r²SCAN predicts that barium diazenide in Immm has a theoretical density of 4.54 g/cc, a formation energy ΔE$_{cp}$ relative to the most competing phases of 128 meV/atom and an atomisation energy per atom of 4.41 eV per atom. r2SCAN+rVV10 predicts that thorium iridium silicide (ThIrSi$_3$) in I4mm has a formation energy from the elements of -0.86 eV per atom. the Bethe-Salpeter equation (on r2SCAN's bands) gives HgCl·H$_2$O in C2 a BSE-calculated electron–hole binding energy of the lowest-lying spin-singlet exciton of 0.951 eV, a splitting between the lowest singlet and the lowest bright exciton of 0.000 meV, a first bright exciton's total oscillator strength of 5.85 per nm³ and a singlet–triplet exchange splitting of the lowest exciton of 554.2 meV. HSE06 gives barium strontium calcium oxide (BaSr$_4$CaO$_6$) in Pmmm a calculated lowest direct bandgap of 4.02 eV, a theoretical density of 4.99 g/cc and a formation energy ΔE$_{cp}$ relative to the most competing phases of 43 meV/atom. GGA-PBEsol predicts that the Y-Mg-Al compound Y$_3$Mg$_2$Al in P$\bar{3}$m1 has a formation energy from the elements of -0.23 eV per atom. at 0 K, the Pockels tensor gives barium strontium lead selenide (BaSr$_2$PbSe$_4$) in Pmmm a largest clamped electro-optic coefficient of 0.00 pm/V, a maximum clamped n³r/ε (ε along the applied field) of 0.00 pm/V and a clamped (n³r)_max of 0.0 pm/V. linear response in r2SCAN predicts that terbium scandium sulfide (TbSc$_4$S$_5$) in I4/m has a dimensionless e-ph coupling constant of 1.00. r²SCAN predicts that ordered Cd$_{0.5}$Zn$_{0.5}$Cl$_2$ in I$\bar{4}$ has a theoretical density of 3.14 g/cc, a formation energy ΔE$_{cp}$ relative to the most competing phases of 46 meV/atom and an atomisation energy per atom of 2.62 eV per atom. r²SCAN predicts that palladium copper hydride (PdCuH$_2$) in P4/mmm has a formation energy from the elements of 0.04 eV per atom. a fit to the RPA's screening (on r2SCAN's bands) gives CaSn2N2 in P-3m1 an inverse screening length of 1.27 Å⁻¹. r2SCAN+rVV10, from the optical spectrum predicts that TaPb7Se2 in P3m1 (wavelength: 633, thickness: 10) has a free-carrier plasma energy of 5.80 eV. r²SCAN predicts that zirconium trihydride in Fm$\bar{3}$m has a theoretical density of 5.55 g/cc, an atomisation energy per atom of 3.46 eV per atom and a Fermi-level density of states of 0.369 per eV per atom. time-dependent LDA gives cesium tetrahydroaluminate in I4$_1$/amd an energy of the dominant peak in the electron energy-loss spectrum from time-dependent DFT of 17.4 eV. PBEsol with the coupling to phonons gives L21 ScCu$_2$In a Sommerfeld coefficient of 4.91 mJ/(mol K²). r2SCAN, from the Fermi surface gives potassium copper sulfide (KCu$_2$S$_2$) in P$\bar{3}$m1 an average unscreened plasma frequency of 2.50 eV. r²SCAN predicts that the Mg-Cu-In compound MgCu$_4$In in F$\bar{4}$3m has a phonon-limited resistivity at 300 K along the most conductive direction (r2SCAN) of 8.98 uOhm cm, a maximum-to-minimum directional resistivity ratio from the r²SCAN functional of 1, a Ziman resistivity ρ$_e$-ph at T = 77 K (r²SCAN) of 1.58 uOhm cm, a temperature coefficient of the phonon-limited resistivity at 300 K in r2SCAN of 0.36 % per K, a Drude relaxation time at 300 K (r2SCAN) of 11.5 fs and an intraband plasma energy at the r2SCAN level of 6.89 eV. r²SCAN gives L21 ScCu$_2$Ga a ρ(300 K) of 17.5 uOhm cm. r²SCAN gives the K-Sn compound KSn$_2$ in P6$_3$/mmc a phonon-limited resistivity at 300 K along the most conductive direction (r2SCAN) of 39.78 uOhm cm. r2SCAN+rVV10 predicts that Cs2NaAl3F12 in R-3m has a calculated lowest direct bandgap of 8.21 eV. r²SCAN predicts that Li2PtAl in F-43m has a phonon-limited resistivity at 300 K along the most conductive direction (r2SCAN) of 7.23 uOhm cm, a maximum-to-minimum directional resistivity ratio from the r²SCAN functional of 1, a Ziman resistivity ρ$_e$-ph at T = 77 K (r²SCAN) of 1.03 uOhm cm, a temperature coefficient of the phonon-limited resistivity at 300 K in r2SCAN of 0.39 % per K, a Drude relaxation time at 300 K (r2SCAN) of 11.8 fs and an intraband plasma energy at the r2SCAN level of 7.56 eV. GGA-PBEsol gives WNiPt in Imm2 a phonon contribution to the resistivity at T = 300 K along the best-conducting axis of 10.61 uOhm cm, a resistivity anisotropy ρ$_{max}$/ρ$_{min}$ of 3.58, a ρ$_{ph}$(77 K) from Ziman's resistivity formula of 2.56 uOhm cm, a temperature coefficient of resistivity (TCR) due to electron-phonon scattering at 300 K of 0.36 % per K, a Drude transport lifetime τ$_{tr}$ at T = 300 K of 10.3 fs and a plasma frequency (PBEsol) of 5.32 eV. r²SCAN gives L21 AgAuZn$_2$ a cell volume per atom of 15.5 Å^3/atom. Experiment gives it a volume of 15.60 Å³/atom (diffraction). r2SCAN+rVV10 gives indium tantalum fluoride (In$_9$Ta$_4$F$_{24}$) in P$\bar{1}$ (wavelength: 633, thickness: 10) a CIE a* of -2, a CIELAB yellow-blue coordinate b* of 2, a C* (CIE L*C*h) of 3, a solar absorptance of a flat surface of 60 %, a luminous transmittance in daylight (10 nm film) of 55 % and a hyperbolic window width ΔE of 0.12 eV. r²SCAN predicts that NaBiTi2O6 in I4mm has a cell volume per atom of 12.6 Å^3/atom.